Simulation summary

formula	symmetry	system	theory	remark	result	lab value
Nb2WVO8	Cmm2	-1.5% biaxial strain in the (001) plane	PBEsol	-	volume 10.9 Å³ per atom	-
CaFe2ZrO6	R32	on the lattice of CaAl2ZrO6	PBEsol	-	density of states within about 0.2 eV of the Fermi level 0.564 states/eV per atom; spin polarisation near the Fermi level -47.34 %; largest spin moment on one atom 2.216 μB	-
HgZnTe2	No. 156	-	PBEsol	without LO-TO splitting	top optical phonon 174 cm⁻¹	-
GeSi4C4Sn	No. 44	(001) plane strained biaxially by -1%	PBE	-	lattice constant a 3.097 Å; lattice constant b 17.83 Å; lattice constant c 4.679 Å; density 4.520 g/cm³; mean distance to the nearest neighbour 1.982 Å; shortest distance from Si to its first shell of neighbours 1.873 Å	-
CsCl-type CoAl	-	-	LDA	-	density of states within about 0.2 eV of the Fermi level 0.407 states/eV per atom; mean Fermi velocity 3.340 10⁵ m/s	-
hawleyite (CdS)	-	under an applied pressure of 2 GPa	PBEsol	doubtful	static permittivity 9.5	CdS (hexagonal, P63mc) at ambient pressure: static permittivity 8.9 (single crystal)
Al4Se3S	No. 156	-	PET-OMat-S+D3(BJ) (machine-learned potential)	-	energy of formation -0.71 eV per atom	-
SnCuO2	-	freestanding sheet, uniaxial strain εxx = -0.8%, x ∥ shortest lattice vector	PBEsol	-	theoretical band gap 0.00 eV	-
InAlO3	C2/m	-	LDA	-	mean distance from the In site to its 4 nearest neighbours 2.081 Å	-
YRh3C	Pm-3m	-1.5% uniaxial strain along [111]	PBEsol	-	lattice constant a 4.115 Å; density 9.763 g/cm³; mean distance to the nearest neighbour 2.224 Å; shortest distance from Rh to its first shell of neighbours 2.058 Å; longest distance from Rh to its first shell of neighbours 2.058 Å; mean transverse strain 0.511 %	unstrained YRh3C (Pm-3m): a = 4.126 Å (powder)
ZnTe	No. 186	-	PBEsol	-	lowest optical phonon at the zone centre (negative if imaginary) 38.70 cm⁻¹	-
InGa2N3	No. 119	(001) plane strained biaxially by +1%	PBEsol	without LO-TO splitting	top optical phonon 631 cm⁻¹	-